{"compound": "Cd5Hg2SeTe6", "space_group": "Imm2", "method": "Stillinger-Weber (force field)", "volume [Å³/atom]": 32.9}
{"compound": "Zr₃GeO₈", "space_group": "I4̄2m, tetragonal", "method": "GGA-PBEsol", "volume [Å³/atom]": 10.9, "lab value": "volume = 10.91 Å³/atom (diffraction)"}
{"compound": "simple cubic Ge", "space_group": "Pm3̄m, cubic", "method": "DFT-LDA", "volume [Å³/atom]": 18.5, "lab value": "Ge (Fd-3m): volume = 22.64 Å³/atom (298 K, diffraction)"}
{"compound": "GaInO₃", "space_group": "R3̄c, rhombohedral", "method": "MACE-MPA-0+D3(BJ) (machine-learned potential)", "volume [Å³/atom]": 11.0, "lab value": "GaInO3 (P63/mmc): volume = 11.42 Å³/atom (diffraction)"}
{"compound": "ordered Hf₀.₅Ti₀.₅O₂", "space_group": "I4̄m2, tetragonal", "method": "DFT-LDA", "volume [Å³/atom]": 12.3}
{"compound": "Ga2AlBN4", "space_group": "P3m1", "system": "at 2 GPa", "method": "MACE-MPA-0 (machine-learned potential)", "volume [Å³/atom]": 9.9}
{"compound": "AlGaInAs₃", "space_group": "P3m1, trigonal", "method": "PET-MAD-S 1.6 (machine-learned potential)", "volume [Å³/atom]": 24.7}
{"compound": "CuInOTe", "space_group": "Pmm2, orthorhombic", "method": "GGA-PBEsol", "volume [Å³/atom]": 20.4}
{"compound": "Tl2SiSe3", "space_group": "P-1", "method": "GGA-PBEsol", "volume [Å³/atom]": 28.1}
{"compound": "A15 OsMo₃", "system": "(001) biaxial strain, ε = +1.2%", "method": "GGA-PBEsol", "volume [Å³/atom]": 15.3, "lab value": "unstrained OsMo3 (Pm-3n): volume = 15.33 Å³/atom (diffraction)"}
{"compound": "wurtzite-stannite SnZnCu₂S₄", "method": "PET-OMat-S+D3(BJ) (machine-learned potential)", "volume [Å³/atom]": 19.5, "lab value": "SnZnCu2S4 (I-4): volume = 20.02 Å³/atom (293 K, diffraction)"}
{"compound": "ordered NaBr₀.₂₅Cl₀.₇₅", "space_group": "Pm3̄m, cubic", "method": "GGA-PBEsol", "volume [Å³/atom]": 22.9}
{"compound": "6H-SiC", "space_group": "P63mc", "system": "+1.5% uniaxial strain along [0001]", "method": "PET-OMat-S (machine-learned potential)", "volume [Å³/atom]": 10.6, "lab value": "unstrained SiC (6-layer polytype, P63mc): volume = 10.36 Å³/atom (diffraction)"}
{"compound": "ordered Sn₀.₅Ge₀.₅Se₂", "space_group": "P2₁/c, monoclinic", "system": "uniaxial strain ε = -0.8% along [010]", "method": "PET-OMat-S (machine-learned potential)", "volume [Å³/atom]": 27.6}
{"compound": "TiCaBaO₄", "space_group": "I4mm, tetragonal", "system": "(100) biaxial strain, ε = +0.8%", "method": "GGA-PBEsol", "volume [Å³/atom]": 14.0}
{"compound": "SnInAg₆", "space_group": "P4/mmm, tetragonal", "system": "uniaxial strain ε = -1% along [001]", "method": "SevenNet-0 (machine-learned potential)", "volume [Å³/atom]": 19.3}